As measured, CdGa2S4 (I-4) has an electron mass of 0.19 m_e (single crystal, in the basal plane, 10 K, analysis of measured exciton spectra). We ran PBEsol on CdGa2S4 (space group Cccm) and found that its CBM effective mass is 0.13 m₀.
When ordered Mg0.5Zn0.5Se (space group P3m1, No. 156) is calculated with vdW-DF-cx, the CBM effective mass is 0.14 m₀.
We ran AM05 on ordered Pt2Ge0.5Si0.5 (space group C2/m, No. 12) (at 6 GPa) and found that its electronic density of states near the Fermi level (within about 0.2 eV) is 0.247 states/eV per atom.
We ran PBE on VAlAg4O6 (space group F222, No. 22) (+3% uniaxial strain along [010]) and found that its a is 7.791 angstrom, its unit cell dimension b is 8.471 angstrom, its lattice parameter c is 18.38 angstrom, its crystal density is 6.631 g cm⁻³, its mean nearest-neighbour distance is 1.985 angstrom and its minimum distance from V to its nearest neighbors is 1.842 angstrom.
When ordered Ge0.25Si0.75O2 (space group C2, No. 5) (+1.6% biaxial strain in the (001) plane, other dimensions held) is calculated with LDA, the CBM effective mass is 0.58 m₀.
Experimentally, unstrained GaSe (phase not stated) has an electron mass of 0.3 m_e (along c, direct-gap conduction band minimum). When δ-GaSe (space group P63mc) (-0.5% uniaxial strain along [11-20]) is calculated with rev-vdW-DF2, the CBM effective mass is 0.10 m₀.
When a two-dimensional structure of InS (+1.5% uniaxial strain in its plane, at right angles to a shortest lattice vector, other dimensions held) is calculated with HSE06@PBE, the electron affinity χ is 4.54 eV.
We ran PBEsol on SnHfSe4 (space group Cmmm) and found that its electronic density of states near the Fermi level (within about 0.2 eV) is 0.217 states/eV per atom.
We ran PBEsol on Co3Pd3Si2 (space group Pmmm, No. 47) and found that its ΔEf is -0.27 eV per atom.
When unstrained PbTe (rocksalt, Fm-3m) is measured, the smallest direct gap is 0.32 eV (300 K, direct). When rock-salt PbTe (space group Fm-3m, No. 225) (-0.5% biaxial strain in the (001) plane) is calculated with GW (G0W0@PBEsol), the computed direct gap Eg,dir is 1.033 eV.
We ran PET-OMat-S (machine-learned potential) on GaAlAsSb (space group R3m) (+1% uniaxial strain along [0001]) and found that its lowest optical phonon frequency at Γ (imaginary shown as negative) is 57.72 cm^-1.
When Sr2AuGaO4 (space group P4/mmm) is calculated with PBE+D4 (remark: doubtful: it includes the strain energy of another functional's geometry), the ΔEf is -1.72 eV per atom.
When Ta3HfC4 (space group Pm-3m, No. 221) (+3% biaxial strain in the (111) plane) is calculated with r2SCAN, the cell volume per atom is 11.9 Å³/atom.
Measurements on ZnLi (Fd-3m) find a volume of 15.14 Å³/atom (diffraction). We ran PET-OMAD-S (machine-learned potential) on NaTl-type ZnLi and found that its cell volume per atom is 13.9 Å³/atom.
When GaAlBP3 (space group C2221) (+3% shear strain between [010] and [001]) is calculated with PBE0@PBE, the computed direct gap Eg,dir is 2.687 eV.
When Mg2SrSb2 (space group P-3m1, No. 164) is calculated with PBEsol, the CBM effective mass is 0.30 m₀.
We ran PBE on VPtIn (space group Amm2) and found that its ΔEf is -0.18 eV per atom.
When In3B5As8 (space group Pm) is calculated with revTPSS, the computed band gap is 0.00 eV.
We ran r2SCAN+D3(BJ) on TeBr2 (space group P4_2/mnm, No. 136) and found that its cell volume per atom is 42.3 Å³/atom.
We ran r2SCAN+rVV10 on GeBi2Te4 (space group R3m, No. 160) (+3% biaxial strain in the (0001) plane, other dimensions held) and found that its E_strained − E_unstrained is 16.15 meV/atom and its average in-plane stress (tensile positive) is 2.474 GPa.
When ordered Sn0.5Ge0.5O2 (space group Cmmm, No. 65) is calculated with PBEsol, the lowest optical phonon frequency at Γ (imaginary shown as negative) is 116.5 cm^-1.
We ran r2SCAN on MoTa (space group Cmmm, No. 65) and found that its D(EF) is 0.701 states/eV per atom, its ⟨vF⟩ is 6.707 10⁵ m/s, its arithmetic mean of the Voigt and Reuss shear moduli is 74.95 GPa, its VRH Young's modulus is 203.2 GPa, its Poisson's ratio (Voigt–Reuss–Hill average) is 0.356 and its longitudinal acoustic velocity (polycrystalline average) is 4.928 km s⁻¹.
We ran PBE on Co4GeAs (space group P-6m2, No. 187) and found that its spin polarisation near the Fermi level is -9.60 % and its largest local magnetic moment (spin contribution) is 0.533 μ_B.
When BAlP2 (space group R3m) is calculated with PBE+D3, the reciprocal of the direction-averaged inverse hole effective mass is 0.350 m₀.